Computed values

1. Li7NbO6 (R3): PET-OMat-S (machine-learned potential) average volume per atom 9.5 Å³ per atom
2. Cu3Au-type PdAu3, -1.5% [001] uniaxial strain: PET-OMat-S (machine-learned potential) average volume per atom 17.2 Å³ per atom
3. niobium metal: GFN1-xTB (tight binding) average volume per atom 19.1 Å³ per atom [experiment: volume 17.98 Å³/atom (diffraction)]
4. Zr2Ti2NbN5 (C2/m), -2% biaxial strain parallel to (001): PET-MAD-S 1.6 (machine-learned potential) average volume per atom 10.6 Å³ per atom
5. ScGe2InTe5 (P3m1): rev-vdW-DF2 average volume per atom 29.0 Å³ per atom
6. Al2NP (P-6m2): optB88-vdW (remark: doubtful: it relaxed to a cell whose proportions differ from the given one's by over 8%) average volume per atom 21.0 Å³ per atom
7. HgB2TiO6 (R-3), -1.5% biaxial strain parallel to (0001): DFT (PBEsol) average volume per atom 10.3 Å³ per atom
8. δ-titanium dihydride, -2.4% [111] uniaxial strain: DFT (r2SCAN) average volume per atom 7.2 Å³ per atom [experiment: unstrained TiH2 (Fm-3m): volume 7.42 Å³/atom (diffraction)]
9. SrAl2ZrO6 (R32): DFT (PBE) average volume per atom 10.5 Å³ per atom
10. AuGaCl4 (C2/m): PBE+D3(BJ) average volume per atom 23.4 Å³ per atom
11. isoferroplatinum (FePt3): PET-OMat-S (machine-learned potential) (remark: not the ground state) average volume per atom 14.9 Å³ per atom [experiment: volume 14.42 Å³/atom (diffraction)]
12. Na2YAuCl6 (Fm-3m): PET-MAD-S 1.6 (machine-learned potential) average volume per atom 29.8 Å³ per atom
13. CsRbPdIBr5 (Imm2): DFT (PBEsol) average volume per atom 33.0 Å³ per atom
14. L12 FeNi3 (Pm-3m): DFT (r2SCAN) average volume per atom 10.8 Å³ per atom [experiment: volume 11.14 Å³/atom (diffraction)]
15. manganese(IV) oxide (Pnnm): SevenNet-l3i5 (machine-learned potential) average volume per atom 9.7 Å³ per atom [experiment: MnO2 (P42/mnm): volume 9.26 Å³/atom (diffraction)]
16. Ru2Si (Pnma): SevenNet-l3i5 (machine-learned potential) average volume per atom 13.3 Å³ per atom
17. SiGe (Pmm2): GFN1-xTB (tight binding) average volume per atom 23.1 Å³ per atom
18. lanthanum aluminum oxide (Imma), +2.4% biaxial strain parallel to (001): DFT (r2SCAN) average volume per atom 11.3 Å³ per atom [experiment: unstrained LaAlO3 (Pm-3m): volume 11.08 Å³/atom (diffraction)]
19. hcp cobalt metal, at 6 gigapascals: DFT (PBEsol) average volume per atom 10.1 Å³ per atom [experiment: Co (P63/mmc) at ambient pressure: volume 11.07 Å³/atom (diffraction)]
20. GeIn3SbSe7 (P3m1): rVV10 average volume per atom 26.5 Å³ per atom
21. CdZn3S4 (P3m1), +1% biaxial strain parallel to (0001): PET-OMAD-S (machine-learned potential) average volume per atom 20.8 Å³ per atom
22. NbAlN2 (P3m1): PET-OMAD-S (machine-learned potential) average volume per atom 11.7 Å³ per atom
23. Cd4Hg2SeSTe4 (C2): Stillinger-Weber (force field) average volume per atom 31.3 Å³ per atom
24. magnesium metastannate (I4/mcm): SevenNet-0 (machine-learned potential) average volume per atom 12.2 Å³ per atom
25. FeNi3AgAl3 (P4mm): WC average volume per atom 12.2 Å³ per atom
26. strontium zirconium oxide (Imma): rigid-ion Morse (force field) average volume per atom 14.1 Å³ per atom [experiment: SrZrO3 (Pnma): volume 13.79 Å³/atom (diffraction)]
27. NaCu2NiF7 (C2/c): PBE+U average volume per atom 12.3 Å³ per atom
28. elemental silver: DFT (r2SCAN) average volume per atom 17.3 Å³ per atom [experiment: volume 17.05 Å³/atom (293 K, diffraction)]
29. CuSb2VO6 (P2_1/c): PBE+U average volume per atom 15.2 Å³ per atom
30. Cu (Fm-3m): WC average volume per atom 11.3 Å³ per atom [experiment: volume 11.49 Å³/atom (180 K, diffraction)]
31. GeSi2O6 (C2), -1.5% biaxial strain parallel to (001): DFT (PBEsol) average volume per atom 12.7 Å³ per atom
32. ScCuCdAl (F-43m): PET-OMat-S (machine-learned potential) average volume per atom 17.5 Å³ per atom